When W2Ru5Al [Amm2] (keeping the W2Ru5Co lattice) is calculated with PET-OMat-S (machine-learned potential), the compression modulus is 314 GPa.
We ran LDA on CAtN [R3m] (on the lattice of CIN) (remark: doubtful) and found that its electron effective mass m* is 0.78 m₀.
We ran PBE+U on La2CoCrO6 [R-3] and found that its cell volume per atom is 11.7 Å³/atom.
When HRhS2 [Pmn21] (-1.6% (010) biaxial strain) is calculated with HSE06+D3, the longest Rh–X distance (X = first-shell neighbor) is 2.361 Å and the strain perpendicular to the (010) plane is 1.972 %.
When EuPo (Fm-3m) is measured, the volume is 37.93 Å³/atom (diffraction). We ran HSE06 on EuPo (europium polonide) [Fm-3m] and found that its cell volume per atom is 38.5 Å³/atom.
When GdYO4 [Cm] is calculated with TASK, the maximum local spin moment is 6.744 Bohr magnetons.
When Cd2GeSe4 [Ama2] is calculated with MACE-MPA-0 (machine-learned potential), the modulus of rigidity (Hill average) is 9.10 GPa, the Young's modulus (Voigt–Reuss–Hill average) is 24.09 GPa, the maximum zone-centre vibrational frequency of the computational cell is 249.2 1/cm, the energy difference ΔE with respect to the I-42m ordered configuration is 81.45 meV per atom, the isotropic Poisson ratio (VRH) is 0.323 and the speed of sound (longitudinal, polycrystalline) is 2.641 km s⁻¹.
When Ba2ZnO2Cl2 [C2/m] is calculated with SevenNet-l3i5 (machine-learned potential), the E_f is -2.28 eV atom⁻¹.
We ran PBEsol on Pb3MgS4 [P4/mmm] (+2% biaxial strain in the (001) plane) (remark: doubtful: the gap is so narrow that the bands may be inverted) and found that its directionally averaged hole effective mass (harmonic mean) is 0.105 m₀.
We ran PET-OMat-S (machine-learned potential) on NaCuMnTeSe [P3m1] and found that its E_f is -0.47 eV atom⁻¹.
When ScAgO2 [P63/mmc] is calculated with PET-MAD-S 1.6 (machine-learned potential), the second-order elastic constant C44 is 8.75 GPa and the isotropic Poisson ratio (VRH) is 0.371.
When TiCo2RuSi5 [P3m1] is calculated with PET-OMat-S (machine-learned potential) (remark: doubtful: it relaxed to a cell whose proportions differ from the given one's by over 8%), the second-order elastic constant C44 is 68.61 GPa, the isotropic Poisson ratio (VRH) is 0.375, the speed of sound (longitudinal, polycrystalline) is 6.289 km s⁻¹, the transverse sound velocity vt of the polycrystalline aggregate is 2.810 km s⁻¹ and the θD from elastic constants is 390.0 K.